compound	space group	case	functional	remark	highest zone-center phonon [cm⁻¹]	expt.
GaAlBi2	P-4m2	+2% uniaxial strain along [001]	PET-OMat-S+D3(BJ) (machine-learned potential)	without LO-TO splitting	292	-
fluorite-type Al2Cu	-	-3% biaxial strain parallel to (001)	DFT-PBEsol	without LO-TO splitting	330	-
GaS	R-3m	+2.4% biaxial strain in the (0001) plane	SevenNet-0+D3(BJ) (machine-learned potential)	without LO-TO splitting	321	GaS (3R rhombohedral R-3m): highest zone-centre phonon = 362 cm⁻¹ (film, Raman)
ordered Hf0.25Zr0.75O2	Pmm2	+0.8% biaxial strain parallel to (100)	DFT-PBE	without LO-TO splitting	672	-
ordered AgTa0.5Nb0.5O3	R3	-	MACE-MPA-0 (machine-learned potential)	without LO-TO splitting	868	-
TeSe3	P4/mmm	+0.8% [001] uniaxial strain	DFT-r2SCAN	without LO-TO splitting	162	-
Ag2ClBr	P4/nmm	-	DFT-PBE	without LO-TO splitting	173	-
Sr3HfTi2O9	P-3m1	-1.5% biaxial strain parallel to (0001)	DFT-PBEsol	without LO-TO splitting	881	-
hexagonal NbB2	-	-	optB86b-vdW	without LO-TO splitting	791	-
HfSnO4	Pmma	-	DFT-r2SCAN	without LO-TO splitting	965	-
LiAgNiTe2	C2/m	-	PET-OMat-S (machine-learned potential)	without LO-TO splitting	446	-
AuLiTe4	P2/c	-	MACE-MPA-0 (machine-learned potential)	without LO-TO splitting	268	-
WS2	P63/mmc	-	r2SCAN+D3(BJ)-ATM	without LO-TO splitting	443	highest zone-centre phonon = 438.3 cm⁻¹ (powder, 300 K, infrared reflectance)
CdZnF4	Cmmm	-	PBEsol+D3	without LO-TO splitting	504	-
Ga2BAs3	P3m1	+1% biaxial strain in the (0001) plane	DFT-r2SCAN	without LO-TO splitting	642	-
CoSbS	P213	-2.4% biaxial strain parallel to (001)	DFT-r2SCAN	without LO-TO splitting	374	-
ordered Cd0.5Hg0.5S0.25Se0.25Te0.5	Pmm2	-	PET-OMat-S (machine-learned potential)	without LO-TO splitting	239	-
Sn2FeNbO6	Pmm2	-	PET-OMat-S (machine-learned potential)	without LO-TO splitting	820	-
Gd2O2Se	I4/mmm	at the lattice parameters of Gd2O2Te	DFT-PBEsol	without LO-TO splitting	482	-
LiCuS	F-43m	at 8 GPa	PBEsol+U	without LO-TO splitting	433	-
NaNbNCl	P-6m2	-	MACE-MPA-0 (machine-learned potential)	without LO-TO splitting	592	-
ordered Ga0.5Al0.5As0.25Sb0.75	R3m	-2.25% [0001] uniaxial strain, lateral dimensions fixed	PET-OMat-S (machine-learned potential)	without LO-TO splitting	333	-
Sr2AlNbO6	P4/mmm	-	SevenNet-0 (machine-learned potential)	without LO-TO splitting	726	-
alpha-Hf	-	-	DFT-PBE	without LO-TO splitting	96	-